BPH₅Br (Cmc2₁) by r2SCAN+D3(BJ) -> calculated VBM–CBM gap 5.2 eV
Ba₂BiTaO₆ (R3̄) by GLLB-SC (remark: doubtful: the cell's symmetry or starting geometry may have kept it from a lower structure) -> calculated VBM–CBM gap 4.4 eV; vs measured: Ba2BiTaO6 (R-3): band gap 3.2 eV (film, 40 nm, optical absorption)
La₂Si₂O₇ (lanthanum pyrosilicate) (C2/m), at 10 GPa by PBEsol -> calculated VBM–CBM gap 4.6 eV
V₅Ge (P6̄2m) by PBEsol+DMFT -> calculated VBM–CBM gap 0.0 eV
Nb2S2SeTe (Pm), on the lattice of Ti2S2SeTe by r2SCAN+rVV10 -> calculated VBM–CBM gap 0.0 eV
ZrSi₅CGe₅ (P3m1) by HSE06 -> calculated VBM–CBM gap 0.0 eV
Rb₂SnPo₂ (Ibam) by HSE06 -> calculated VBM–CBM gap 1.2 eV
chalcopyrite zinc tin diphosphide, +2% biaxial strain in the (001) plane, other dimensions held by PBEsol+D3(BJ) -> calculated VBM–CBM gap 0.7 eV; vs measured: unstrained ZnSnP2 (I-42d): band gap 1.69 eV (295 K, band-to-band photoluminescence)
GaAlSe₃ (Cmc2₁) by r2SCAN+D4 -> calculated VBM–CBM gap 2.2 eV
NbSe₂Cl₂, sheet by HLE17 -> calculated VBM–CBM gap 1.4 eV
SnMo2S8 (C2/m) by LDA -> calculated VBM–CBM gap 0.0 eV
Al₂Se₅ (C2/m), at 1.5 GPa by rev-vdW-DF2 -> calculated VBM–CBM gap 1.2 eV